DFT results

Measurements on unstrained Cl2Co (rhombohedral, R-3m) find an ordered moment of 3.1 μB (for Co, neutron diffraction). When Cl2Co in P-3m1 (using the CoBr2 cell parameters) is calculated with HSE06, the largest spin moment on one atom is 2.720 μB. We ran SevenNet-l3i5 (machine-learned potential) on Al3GaO6 in R-3 and found that its bulk modulus is 177 GPa. We ran PET-OMAD-S+D3(BJ) (machine-learned potential) on a sheet of Hf3S5Se (+0.75% in-plane biaxial strain) and found that its energy relative to the unstrained cell is 1.117 meV/atom and its mean in-plane stress, positive in tension is 0.635 N/m. When BaCaTi2O6 in P4/mmm (+2.25% uniaxial strain along [100]) is calculated with PBEsol, the lattice constant c is 7.780 Å, the density is 5.052 g/cm³, the mean distance to the nearest neighbour is 2.102 Å, the shortest distance from Ca to its first shell of neighbours is 2.667 Å, the longest distance from Ca to its first shell of neighbours is 2.793 Å and the mean transverse strain is -0.553 %. We ran GW (G0W0 from PBEsol) on InN2Sc in R-3m and found that its calculated smallest direct gap is 3.354 eV. When ScGaAlInO6 in R3 (-0.75% uniaxial strain along [0001]) is calculated with LDA, the lowest optical phonon at the zone centre (negative if imaginary) is 153.6 cm⁻¹. When unstrained As3RbZn4 (P4/mmm) is measured, the volume is 22.52 Å³/atom (200 K, diffraction). We ran PBE on As3RbZn4 in P4/mmm (under biaxial strain of -1.5% in the (001) plane) and found that its volume is 22.9 Å³ per atom. When CoCuSi2 in Pmc21 is calculated with PBEsol, the density of states within about 0.2 eV of the Fermi level is 0.303 states/eV per atom. In the lab, NaAg2 (Fd-3m) at ambient pressure shows a band gap of 0 eV (a metal, no gap). When NaAg2 in Fd-3m (at 2.5 GPa) is calculated with WC, the calculated band gap is 0.00 eV. When CaLaO6Ru2 in Fm-3m is calculated with PBE, the density of states within about 0.2 eV of the Fermi level is 0.553 states/eV per atom, the spin polarisation near the Fermi level is -40.64 % and the largest spin moment on one atom is 1.024 μB. Experimentally, AgTi (P4/mmm) has a volume of 17.17 Å³/atom (diffraction). We ran PBEsol on AgTi in P4/nmm and found that its volume is 16.4 Å³ per atom. We ran r2SCAN+D3(BJ) on NbS4W in Cm (-4.5% uniaxial strain parallel to [010]) and found that its longest distance from S to its first shell of neighbours is 2.482 Å and its mean transverse strain is 0.767 %.